Computed values

Calculations on monoclinic PtNi3Ge4 (space group Pm, #6) (+1% biaxial strain in the (100) plane) with PBE yield a volume of 14.7 Å³/atom.

In experiments on unstrained Li2W2O7 (P-1), the volume is 12.26 Å³/atom (diffraction). Calculations on Li2W2O7 (space group P-1) (-2% biaxial strain in the (001) plane) with r2SCAN yield a volume of 12.2 Å³/atom.

With Tersoff (force field), we obtain for tetragonal ordered Si0.5Ge0.5 (space group I-4m2, #119) (+2% uniaxial strain along [110]) a volume of 21.5 Å³/atom.

With LDA, we obtain for orthorhombic WRe3O12 (space group Pmm2, #25) a volume of 11.8 Å³/atom.

With PBE, we obtain for rhombohedral Sc2GaAlO6 (space group R3, #146) a volume of 10.5 Å³/atom.

Measurements on LuNiSb (F-43m) find a volume of 20.04 Å³/atom (diffraction). With PBEsol, we obtain for half-Heusler LuNiSb (space group F-43m) a volume of 19.7 Å³/atom.

Calculations on tetragonal TiAgAl2 (space group P4/mmm, #123) (at 4.5 GPa) with EAM (force field) (remark: doubtful: it relaxed to a cell whose proportions differ from the given one's by over 8%) yield a volume of 16.4 Å³/atom.

Calculations on Li2ZnCdP2 (space group P-4m2) (+2% uniaxial strain along [100]) with CHGNet 0.3.0 (machine-learned potential) yield a volume of 17.5 Å³/atom.

Calculations on cubic ordered SrSe0.25S0.75 (space group Pm-3m, #221) with revTPSS yield a volume of 28.5 Å³/atom.

Calculations on tetragonal Fe2Co2PtAu3 (space group P4mm, #99) with MACE-MPA-0 (machine-learned potential) yield a volume of 14.8 Å³/atom.

With SevenNet-0 (machine-learned potential), we obtain for orthorhombic Ni3Cu3Sn2 (space group Pmm2, #25) a volume of 13.5 Å³/atom.

With GFN1-xTB (tight binding), we obtain for rhombohedral ordered Ge0.125Si0.875 (space group R3, #146) (-4.5% biaxial strain in the (0001) plane) a volume of 19.3 Å³/atom.

With PBE, we obtain for rhombohedral GaBPSb (space group R3m, #160) a volume of 19.1 Å³/atom.

With r2SCAN, we obtain for wurtzite aluminium phosphide (-1% biaxial strain in the (0001) plane) a volume of 20.2 Å³/atom.

Calculations on rhombohedral GaAl4As4Sb (space group R3m, #160) with MACE-MPA-0 (machine-learned potential) yield a volume of 24.4 Å³/atom.

With PBEsol, we obtain for tetragonal LiSr2ReO6 (space group P4/mmm, #123) (P4/mmm order with 67% unlike pairs) a volume of 12.0 Å³/atom.

With PBEsol, we obtain for rhombohedral ordered Hf0.5Zr0.5S2 (space group R-3m, #166) a volume of 18.3 Å³/atom.

Calculations on tetragonal TaFe4Ni5Al2 (space group P4/mmm, #123) with PBE yield a volume of 11.9 Å³/atom.

Calculations on Pb2GeSn (space group R3m) with PET-MAD-S 1.6 (machine-learned potential) yield a volume of 35.4 Å³/atom.

With PBE, we obtain for tetragonal KLaHf2O6 (space group P4/mmm, #123) a volume of 14.1 Å³/atom.

Experimentally, CaTiO3 (Pnma) has a volume of 11.18 Å³/atom (298 K, diffraction). Calculations on orthorhombic CaTiO3 (space group Pnma) with PBEsol yield a volume of 11.0 Å³/atom.

With r2SCAN, we obtain for AgInI2 (space group I4/mcm) (-1% biaxial strain in the (110) plane) a volume of 33.5 Å³/atom.

With MACE-MPA-0 (machine-learned potential), we obtain for BaSrVSnO6 (space group P3m1) a volume of 15.6 Å³/atom.

With rigid-ion Morse (force field), we obtain for orthorhombic ordered Ge0.5Si0.5O2 (space group Cmmm, #65) (+1% uniaxial strain along [010]) a volume of 8.9 Å³/atom.

When unstrained NiP2 (C2/c) is measured, the volume is 14.59 Å³/atom (diffraction). With LDA, we obtain for monoclinic nickel diphosphide (+1.6% biaxial strain in the (100) plane) a volume of 14.1 Å³/atom.

Calculations on hexagonal TbMn6Pb6 (space group P6/mmm, #191) with PBE yield a volume of 21.0 Å³/atom.

Calculations on tetragonal Fe6CoNi5 (space group P4/mmm, #123) (+1% biaxial strain in the (001) plane) with PBEsol yield a volume of 10.9 Å³/atom.

With PET-OMAD-S (machine-learned potential), we obtain for tetragonal CuBiOTe (space group P4/nmm, #129) (-1.5% uniaxial strain along [001]) a volume of 18.9 Å³/atom.

Calculations on hexagonal MnWP2 (space group P-6m2, #187) (at 3 GPa) with PBEsol yield a volume of 13.0 Å³/atom.

Experiment gives VRu (Pm-3m) a volume of 13.37 Å³/atom (diffraction). Calculations on B2 VRu with PBEsol yield a volume of 13.1 Å³/atom.

Calculations on orthorhombic ordered Ga0.75Al0.25P (space group Amm2, #38) with LDA yield a volume of 20.1 Å³/atom.

Calculations on tetragonal Cd3Al (space group I4/mmm, #139) (at 8 GPa) with PBE yield a volume of 19.0 Å³/atom.